DFT results

Compound, Symmetry, Case, Theory, Result, lab value
tetragonal CsNa₂CuTe₂, P4mm, -, PET-MAD-S 1.6+D3(BJ) (machine-learned potential), lowest zone-centre optic mode frequency (negative when imaginary) -53.19 cm^-1, -
cubic LiCdF₃, Pm3̄m, -, SevenNet-0 (machine-learned potential), lowest zone-centre optic mode frequency (negative when imaginary) -209.9 cm^-1, -
D022 NbAl₃, I4/mmm, biaxially strained by +1.5% in the (001) plane, DFT-PBEsol, lowest zone-centre optic mode frequency (negative when imaginary) 170.9 cm^-1, -
trigonal MgHg₇S₆Se₂, P3m1, -, PET-MAD-S 1.6 (machine-learned potential), lowest zone-centre optic mode frequency (negative when imaginary) 13.05 cm^-1, -
tetragonal TeSe₃, P4/mmm, -, PET-OMAD-S (machine-learned potential), lowest zone-centre optic mode frequency (negative when imaginary) 64.53 cm^-1, -
orthorhombic LuSi, Cmcm, -, DFT-PBEsol, lowest zone-centre optic mode frequency (negative when imaginary) 110.0 cm^-1, -
monoclinic Ga₃NPAs, Cm, -, PET-MAD-S 1.6 (machine-learned potential), lowest zone-centre optic mode frequency (negative when imaginary) 78.06 cm^-1, -
β-Si₃N₄, P6₃/m, biaxially strained by +2.4% in the (0001) plane, DFT-PBEsol, "lowest zone-centre optic mode frequency (negative when imaginary) 187.3 cm^-1; relative permittivity εr (electronic contribution, averaged over directions) 4.378", unstrained Si3N4 (P63/m): electronic permittivity 4